Task: estimate the WC result for PdRuSi4Ti2 (space group Pm) (under 3 GPa).
Answer: near-Fermi-level density of states (DOS, window half-width ≈ 0.2 eV) 0.648 states/eV per atom

Q: What does r²SCAN give for Mg5O6Zn (space group P2/m) (ε_[001] = -2.4%, uniaxial)?
A: The calculated direct gap Eg,dir is 4.486 eV.

Q: What does GW (G₀W₀@PBE) give for CsCl-type CsI (space group Pm-3m)?
A: The calculated bandgap energy is 5.8 eV.
When it is measured, the optical gap is 5.88 eV (9 K, three-photon spectroscopy).

Q: What does PBE give for O4Rb4Sn (space group P-1) (ε_[100] = +3%, uniaxial)?
A: The length of lattice vector a is 7.118 Å, the length of lattice vector b is 7.118 Å, the cell length c is 9.927 Å, the mass density is 4.051 g/cm^3, the mean NN distance is 2.357 Å and the shortest bond length from Rb to its first coordination sphere is 2.773 Å.
As measured, O4Rb4Sn (P-1) has a = 6.773, b = 6.776, c = 10.122 Å (diffraction, on the paper's own axes).

Q: What does LDA give for AlAs3Ga3P (space group Amm2)?
A: The conduction-band effective mass is 0.07 m_e.

Q: What does rev-vdW-DF2 give for Bi2GeSb2Te7 (space group P-3m1) (+0.5% (0001) biaxial strain)?
A: The elastic strain energy is 0.287 meV/atom and the mean in-plane stress (negative in compression) is 0.336 GPa.

Q: What does PBE+D3 give for LiSbSe2 (space group R-3m)?
A: The lowest zone-center optical phonon frequency (negative if imaginary) is 48.04 cm⁻¹.

Task: estimate the PBEsol result for copper(I) chloride (space group Fm-3m).
Answer: aggregate shear-wave velocity VS 1.394 km/s and elastic-constant Debye temperature TD 188.7 K
Measurements on CuCl (sphalerite, F-43m) find a Debye temperature of 240 K (300 K). Measurements on CuCl (zincblende, F-43m) find a transverse speed of sound of 1.456 km/s (Hill average from single-crystal stiffnesses, ultrasonic pulse).

Q: What does GLLB-SC give for GeO4Si (space group Fmmm) (under 4 GPa) (remark: doubtful)?
A: The direction-averaged hole mass mh (harmonic mean) is 2.136 m_e.

Task: estimate the LDA result for AsSiW (space group P4/nmm) (lattice parameters set to NbSiAs values).
Answer: near-Fermi-level density of states (DOS, window half-width ≈ 0.2 eV) 0.517 states/eV per atom

Q: What does HSE06@PBE give for LiSbSe6Zr2 (space group Pmm2) (under 2 GPa)?
A: The calculated direct gap Eg,dir is 1.744 eV.

Task: estimate the PBEsol result for BiTaO4 (space group I41/amd) (-3% uniaxial strain along [001], other dimensions held).
Answer: calculated bandgap energy 2.8 eV
As measured, unstrained BiTaO4 (phase not stated) has a band gap of 2.6 eV.

Q: What does PBE give for a freestanding sheet of cobalt chloride (+0.5% in-plane uniaxial strain perpendicular to the shortest lattice vector)?
A: The lowest zone-center optical phonon frequency (negative if imaginary) is 148.8 cm⁻¹.

Q: What does PBEsol give for Co3Th (space group R-3m) (+1% (0001) biaxial strain)?
A: The net spin moment is 0.2 μB per atom.

Q: What does r²SCAN give for As2Ga2Mg (space group R-3m)?
A: The volume is 21 Å³/atom.

Q: What does HSE03 give for Mg2SSe (space group P3m1)?
A: The calculated bandgap energy is 3.5 eV.

Task: estimate the PET-MAD-S 1.6 (machine-learned potential) result for Ta2Zr (space group I4/mmm) (uniaxially strained by +3% along [001], zero transverse strain) (remark: without LO-TO splitting).
Answer: highest phonon wavenumber at q = 0 (without LO–TO splitting) 140 cm⁻¹

Q: What does PBE give for GeSn (space group F-43m)?
A: The D(EF) is 0.016 states/eV per atom.

Q: What does PET-MAD-S 1.6 (machine-learned potential) give for BKLi2N2 (space group I4/mmm)?
A: The lowest zone-center optical phonon frequency (negative if imaginary) is 123.2 cm⁻¹.

Q: What does PBE give for a freestanding sheet of indium monotelluride (under an in-plane biaxial strain of +1%)?
A: The calculated bandgap energy is 1.2 eV.

Task: estimate the PBE result for zinc-blende BeS (space group F-43m).
Answer: enthalpy of formation -1.1 eV/atom
In experiments on it, the formation enthalpy is -56.1 kcal/mol (sphalerite, powder).

Task: estimate the PBEsol result for cobalt antimony sulfide (space group P213) (remark: without LO-TO splitting).
Answer: highest phonon wavenumber at q = 0 (without LO–TO splitting) 350 cm⁻¹

Q: What does SevenNet-0 (machine-learned potential) give for AlInO3 (space group R-3)?
A: The lowest zone-center optical phonon frequency (negative if imaginary) is 129.6 cm⁻¹.

Task: estimate the PBE+D3(BJ) result for cubic perovskite cesium tin bromide (ε_[110] = -2%, uniaxial).
Answer: direction-averaged hole mass mh (harmonic mean) 0.047 m_e, elastic strain energy 0.900 meV/atom and applied uniaxial stress (σ > 0 for tension) -0.352 GPa